Calculations on Pt5Al (P-62m, hexagonal) with PET-OMat-S (machine-learned potential) yield a volume of 15.4 Å³ per atom.
When unstrained ZnTe (P63mc) is measured, the volume is 27.59 Å³/atom (diffraction). With DFT-PBEsol, we obtain for wurtzite zinc telluride (P63mc, hexagonal) (ε_biax = -1.2% in the (0001) plane) a volume of 27.5 Å³ per atom.